Calculated properties

formula, symmetry, system, functional, remark, result, lab value
K4HBr3, "P4/mmm, tetragonal", -, PBE+D3, -, formation energy -1.53 eV per atom, -
Hf2Zr2SnS10, P-3m1, -, PBE+D3(BJ), -, lattice constant a 3.627 angstrom; lattice parameter c 28.73 angstrom; calculated density 4.965 g/cm³; average nearest-neighbor distance 2.554 angstrom; distance from hafnium to the closest atom in its first coordination shell 2.546 angstrom; first-shell Hf bond distance (max.) 2.547 angstrom, -
AsGa2AlN4, "P-42m, tetragonal", -, PET-OMat-S (machine-learned potential), without LO-TO splitting, highest optical phonon frequency at Γ 616 cm-1, -
GaGeSbTe4, "I-4m2, tetragonal", -, DFT-r2SCAN, doubtful: it includes the strain energy of another functional's geometry, formation energy -0.01 eV per atom, -
Mn3S4, Fd-3m, -, PET-OMat-S (machine-learned potential), not the ground state, Voigt–Reuss–Hill shear modulus 23.10 GPa; Young's modulus (Voigt–Reuss–Hill average) 51.34 GPa; elastic tensor component C11 33.54 GPa; elastic tensor component C12 16.23 GPa; elastic tensor component C44 43.47 GPa; ν_VRH 0.111, -
Sc2InGaS6, "R3, rhombohedral", -, vdW-DF-cx, without LO-TO splitting, highest optical phonon frequency at Γ 344 cm-1, -
hcp iridium, "P63/mmc, hexagonal", "biaxial ε_∥ = -2%, (0001) plane", GFN1-xTB (tight binding), -, lowest Γ-point phonon frequency excluding acoustic modes (imaginary reported as negative) 63.75 cm-1, -
PbSrZr2O6, "Fm-3m, cubic", -, DFT-PBEsol, -, average electron effective mass 0.37 m₀, -
WVS4, "P-3m1, trigonal", -, MACE-MPA-0 (machine-learned potential), doubtful: it includes the strain energy of another functional's geometry, formation energy -0.81 eV per atom, -
SrN2 (strontium diazenide), "I4/mmm, tetragonal", -, PET-OMAD-S (machine-learned potential), -, average volume per atom 14.7 A^3/atom, -
HfSiC2, "P63mc, hexagonal", -, GLLB-SC, -, average electron effective mass 0.41 m₀, -
SbAlNP, "P3m1, trigonal", -, DFT (LDA), doubtful, average DOS within approximately ±0.2 eV of the Fermi level 0.056 states/eV per atom, -
TaW2MoS8, "P3m1, trigonal", -, PBE+D3(BJ), -, average volume per atom 17.7 A^3/atom, -
Li2SnWO6, "R3, rhombohedral", -, HSEsol, -, calculated minimum direct energy gap 4.142 eV, -
MgSc2ZrO6, P21/c, -, MACE-MPA-0 (machine-learned potential), -, lowest Γ-point phonon frequency excluding acoustic modes (imaginary reported as negative) -68.65 cm-1, -
cubic potassium bismuthide, "Fm-3m, cubic", uniaxial strain ε = -1% along [110], DFT-PBEsol, -, average volume per atom 38.9 A^3/atom, unstrained K3Bi (P63/mmc): volume 45.17 Å³/atom (diffraction)